Simulation summary

BiInBr$_6$, freestanding sheet, +2.4% in-plane biaxial strain by DFT (PBEsol) => electron affinity 4.2 eV
ZnSiO3 [C2/m] by PBE0@PBE => calculated bandgap energy 5.3 eV
InAlP2 [P-4m2] by DFT (PBEsol) => calculated bandgap energy 1.5 eV; vs measured: Al0.5In0.5P (alloy, F-43m): smallest direct gap 2.61 eV (film, 6e+17 carriers per cm³, p-type cladding layer in laser structure, photoreflectance)
InSb by PET-MAD-S 1.6 (machine-learned potential) => mean atomic volume 35 Å3/atom; vs measured: volume 33.85 Å³/atom (diffraction)
ordered Sn$_{0.125}$Si$_{0.875}$ [No. 6], ε$_{biax}$ = +1% in the (001) plane by DFT (PBEsol) => longest Si–X distance (X = first-shell neighbor) 2.585 Å, out-of-plane strain ε$_⊥$ for the (001) orientation -0.579 %
ordered CdS$_{0.5}$Te$_{0.5}$ [No. 156], +1.5% biaxial strain parallel to (0001), zero out-of-plane strain by Stillinger-Weber (force field) (remark: without LO-TO splitting) => maximum zone-center phonon frequency (no LO-TO splitting) 338 cm^-1
AgInAu$_2$Sn [No. 156], under 2 GPa pressure by DFT (PBE) => DOS within ~0.2 eV of E$_F$ 0.333 states/eV per atom
SrNbAsS6 [P312] by RPBE (remark: doubtful) => DOS within ~0.2 eV of E$_F$ 0.224 states/eV per atom
ordered AgTa$_{0.5}$Nb$_{0.5}$O$_3$ [No. 148] by DFT (PBEsol) => conduction-band effective mass 0.44 m₀
ordered Sn$_{0.25}$Ge$_{0.75}$Se [No. 12] by AM05 => formation energy -0.3 eV atom⁻¹
Ti3Ta3Al2C4 [P3m1] by r2SCAN meta-GGA => mean atomic volume 13 Å3/atom
L10 FePd [No. 123] by EAM (force field) => mean atomic volume 13 Å3/atom
InGaTe2 [P-6m2], +0.8% biaxial strain in the (0001) plane by PBE+D3(BJ) (remark: doubtful: the gap is so narrow that the bands may be crossed or inverted) => calculated bandgap energy 0.1 eV
ordered ScGa$_{0.5}$Al$_{0.5}$O$_3$ [No. 187], -1.6% axial strain in the [0001] direction by DFT (PBEsol) => ⟨ε$_⊥$⟩ 0.514 %
beta-TaNO [P21/c], +1.5% uniaxial strain along [100], other dimensions held by DFT-LDA (remark: doubtful) => hole effective mass (harmonic mean over directions) 1.180 m₀
layered LiNiO$_2$ [No. 166], ε$_{biax}$ = +3.6% in the (0001) plane by SCAN => DOS within ~0.2 eV of E$_F$ 0.499 states/eV per atom, average Fermi velocity 1.794 10⁵ m/s, spin polarization around the Fermi energy 100 %, maximum local spin moment 1.071 μ_B, strain energy 22.77 meV per atom, average in-plane stress (tensile positive) 12.15 GPa
ordered GaTe$_{0.5}$Se$_{0.5}$ [No. 164], ε$_{biax}$ = +3.6% in the (0001) plane by PBEsol+D3(BJ) => mean atomic volume 27 Å3/atom
Ge$_7$C [No. 215], +3% biaxial strain parallel to (001), zero out-of-plane strain by AM05 => DOS within ~0.2 eV of E$_F$ 0.103 states/eV per atom
ordered Hf$_{0.25}$Ti$_{0.75}$Si [No. 25] by DFT (PBE) => DOS within ~0.2 eV of E$_F$ 0.550 states/eV per atom
m-ZrO$_2$, ε$_{biax}$ = -1.5% in the (001) plane by DFT (PBEsol) => a-axis lattice constant 5.051 Å, length of lattice vector b 5.134 Å, cell length c 5.371 Å, density 5.950 g/cc, ⟨d$_{NN}$⟩ 2.059 Å, shortest center-to-vertex distance in the O coordination polyhedron 2.023 Å; vs measured: ZrO2 (P21/c): a = 5.147, b = 5.204, c = 5.313 Å (X-ray powder diffraction, on the paper's own axes); unstrained ZrO2 (baddeleyite, P21/c): density 5.82 g/cm³ (mineral)
rock-salt ErSb, ε$_{biax}$ = -1% in the (111) plane by RPBE => DOS within ~0.2 eV of E$_F$ 5.194 states/eV per atom, average Fermi velocity 0.638 10⁵ m/s, spin polarization around the Fermi energy -93.50 %, maximum local spin moment 2.619 μ_B; vs measured: unstrained ErSb (Fm-3m): ordered moment 7 μB (for Er, at a low temperature, by neutron diffraction)
TiIrO$_4$ [No. 47] by MACE-MPA-0 (machine-learned potential) => G$_{Hill}$ 63.87 GPa, modulus of elasticity (Hill average) 174.2 GPa
WNb2ReS8 [#25] by rev-vdW-DF2 => DOS within ~0.4 eV of E$_F$ 0.282 states/eV per atom
CaPbTe2 [P4/mmm] by PET-MAD-S 1.6 (machine-learned potential) => mean atomic volume 34 Å3/atom
PbSnO3 [Amm2], +2.25% biaxial strain in the (010) plane, other dimensions held by HSE06 hybrid DFT => calculated bandgap energy 1.8 eV; vs measured: unstrained PbSnO3 (Fd-3m): band gap 2.8 eV (powder, UV-vis diffuse reflectance)
MgCd$_2$Zn$_3$O$_6$ [No. 8], ε$_{biax}$ = +1.2% in the (100) plane by mBJ => calculated minimum direct band gap 2.256 eV
HgPbSe2 [P3m1] by MACE-MPA-0 (machine-learned potential) => min. optical phonon freq. at Γ (imag. as negative) 16.16 cm^-1
HfV$_4$C$_3$ [No. 194], under 5 GPa pressure by GFN1-xTB (tight binding) (remark: doubtful: it relaxed to a cell whose proportions differ from the given one's by over 8%) => mean atomic volume 11 Å3/atom
CuInAl [No. 38] by DFT (PBE) => mean atomic volume 18 Å3/atom
Sn$_3$CO$_8$ [No. 65] by DFT (PBEsol) => density 6.465 g/cc, ⟨d$_{NN}$⟩ 1.840 Å, a-axis lattice constant 6.482 Å, length of lattice vector b 6.592 Å, cell length c 5.964 Å, average nearest-neighbor distance at the 6-coordinate Sn site 2.062 Å
InSbNi$_2$O$_6$ [No. 146] by DFT (PBEsol) (remark: without LO-TO splitting) => maximum zone-center phonon frequency (no LO-TO splitting) 622 cm^-1; vs measured: highest zone-centre phonon 702 cm⁻¹ (single crystal, 300 K, polarized Raman scattering)
ordered NbW$_{0.5}$Mo$_{0.5}$S$_4$ [No. 8] by PBE+D3(BJ) => shortest center-to-vertex distance in the S coordination polyhedron 2.407 Å, longest S–X distance (X = first-shell neighbor) 2.467 Å